DFT results

With GGA-PBEsol, we obtain for FrAg₂CuS₂ (C2/m) (remark: without LO-TO splitting) a highest zone-center phonon of 408 cm-1.
Calculations on ordered TlGaSe₀.₅Te₁.₅ (Fmm2) with PET-MAD-S 1.6 (machine-learned potential) (remark: without LO-TO splitting) yield a highest zone-center phonon of 246 cm-1.
Calculations on C6H16ClIN2Zn (C2/c) (at 2 GPa) with SevenNet-l3i5+D3(BJ) (machine-learned potential) (remark: without LO-TO splitting) yield a highest zone-center phonon of 3131 cm-1.
Calculations on C₁₀H₄Br₄N₂ (Cc) (pressurized to 2 GPa) with PET-MAD-S 1.6+D3(BJ) (machine-learned potential) (remark: without LO-TO splitting) yield a highest zone-center phonon of 3238 cm-1.
Calculations on Mn3FeCo4 (P4/mmm) with rVV10 (remark: without LO-TO splitting) yield a highest zone-center phonon of 300 cm-1.
With GGA-PBEsol, we obtain for LuIrAl (P6̄2m) (biaxially strained by -3.6% in the (0001) plane) (remark: without LO-TO splitting) a highest zone-center phonon of 361 cm-1.
Calculations on Co₃Zn₂Ga (P3̄m1) with PET-OMat-S (machine-learned potential) (remark: without LO-TO splitting) yield a highest zone-center phonon of 257 cm-1.
Calculations on CaIr₂In₇ (I4/mmm) with PET-OMat-S (machine-learned potential) (remark: without LO-TO splitting) yield a highest zone-center phonon of 191 cm-1.
With SevenNet-0 (machine-learned potential), we obtain for CaZn2O3 (Immm) (remark: without LO-TO splitting) a highest zone-center phonon of 592 cm-1.
With r²SCAN, we obtain for CoPtPd₂ (Pmm2) (remark: without LO-TO splitting) a highest zone-center phonon of 214 cm-1.
With rVV10, we obtain for C₄H₈N₂S₄ (C2/m) (remark: without LO-TO splitting) a highest zone-center phonon of 3100 cm-1.
Calculations on Ta2IrO6 (P-3m1) with SevenNet-l3i5 (machine-learned potential) (remark: without LO-TO splitting) yield a highest zone-center phonon of 676 cm-1.
Calculations on V₁₀Ru (C2/m) with MACE-MPA-0 (machine-learned potential) (remark: without LO-TO splitting) yield a highest zone-center phonon of 269 cm-1.
With PET-OMat-S (machine-learned potential), we obtain for SrBiFeZrO₆ (R3) (remark: not the ground state; without LO-TO splitting) a highest zone-center phonon of 717 cm-1.
Calculations on Zr₄NiGaN₂ (P6̄m2) with PET-OMat-S (machine-learned potential) (remark: without LO-TO splitting) yield a highest zone-center phonon of 484 cm-1.
With PET-OMat-S (machine-learned potential), we obtain for Fe7Cr6 (R-3m) (remark: without LO-TO splitting) a highest zone-center phonon of 388 cm-1.
Calculations on CuPd₃Au₂Sn₈ (Pm) with PET-OMat-S (machine-learned potential) (remark: without LO-TO splitting) yield a highest zone-center phonon of 174 cm-1.
With GGA-PBEsol, we obtain for Hf₂Ni₂GaBi (P4̄m2) (remark: without LO-TO splitting) a highest zone-center phonon of 233 cm-1.
Calculations on Sc2TaCo (Imm2) with PET-OMat-S (machine-learned potential) (remark: without LO-TO splitting) yield a highest zone-center phonon of 241 cm-1.
Calculations on Sr₄Ni₃PtIn₄ (Pm) with MACE-MPA-0 (machine-learned potential) (remark: without LO-TO splitting) yield a highest zone-center phonon of 139 cm-1.
With PET-OMAD-S (machine-learned potential), we obtain for Pb3ZnSe4 (R-3m) (remark: without LO-TO splitting) a highest zone-center phonon of 166 cm-1.
With MACE-MPA-0 (machine-learned potential), we obtain for ordered Cd₀.₄Mg₀.₆Te₀.₁S₀.₃Se₀.₆ (Pm) (remark: without LO-TO splitting) a highest zone-center phonon of 344 cm-1.
Calculations on C₆H₄S₄ (P2₁/c) with r2SCAN+D3(BJ) (remark: without LO-TO splitting) yield a highest zone-center phonon of 3225 cm-1.
With GGA-PBEsol, we obtain for zinc-blende AlAs (F-43m) (-2% biaxial strain in the (001) plane) (remark: without LO-TO splitting) a highest zone-center phonon of 365 cm-1. As measured, unstrained AlAs (zinc blende, F-43m) has a highest zone-centre phonon of 363 cm⁻¹ (Raman).
With GGA-PBEsol, we obtain for WIr₂Co (Ama2) (remark: without LO-TO splitting) a highest zone-center phonon of 234 cm-1.
With SevenNet-0+D3(BJ) (machine-learned potential), we obtain for CdPO₂F (P2₁/m) (remark: doubtful: it relaxed to a cell whose proportions differ from the given one's by over 8%; without LO-TO splitting) a highest zone-center phonon of 838 cm-1.
With CHGNet 0.3.0 (machine-learned potential), we obtain for Gd₂WO₆ (I4̄2m) (remark: without LO-TO splitting) a highest zone-center phonon of 928 cm-1.
Calculations on CB₄Cl₆O (R3m) (pressurized to 0.5 GPa) with MACE-MPA-0+D3(BJ) (machine-learned potential) (remark: doubtful: it relaxed to a cell whose proportions differ from the given one's by over 8%; without LO-TO splitting) yield a highest zone-center phonon of 2130 cm-1.
With GGA-PBEsol, we obtain for AuInSe2 (I-42d) (remark: without LO-TO splitting) a highest zone-center phonon of 200 cm-1.
Calculations on ScIrPdB₂ (I4̄m2) with GGA-PBEsol (remark: without LO-TO splitting) yield a highest zone-center phonon of 664 cm-1.
Calculations on Ga4AlInN6 (Cmmm) (+1.6% uniaxial strain along [001], other dimensions held) with GFN1-xTB (tight binding) (remark: without LO-TO splitting) yield a highest zone-center phonon of 443 cm-1.
Calculations on C₁₀H₁₂N₂ (Cc) with r2SCAN+D3(BJ) (remark: without LO-TO splitting) yield a highest zone-center phonon of 3190 cm-1.